Benchmark for LaH3O3 (P63/m)

Lattice constant a. Calculations give 6.38 Å with LDA. Experiment gives 6.523 Å (hexagonal).

Formation energy. Calculations give -2.113 eV/atom with MACE-MPA-0 (machine-learned potential) and -2.253 eV/atom with LDA. In the lab it is -1410 kJ/mol, or -2.0877 eV/atom (formation enthalpy, 298.15 K), -1416 kJ/mol, or -2.096 eV/atom (formation enthalpy, powder, 298.15 K, solution calorimetry), -1415.5 kJ/mol, or -2.0958 eV/atom (formation enthalpy) and -345 kcal/mol, or -2.137 eV/atom (formation enthalpy).

Lattice constant c. Calculations give 3.747 Å with LDA. Measurements give 3.86 Å (hexagonal), 3.859 Å (hexagonal, powder XRD), 3.859 Å (hexagonal) and 3.855 Å (hexagonal).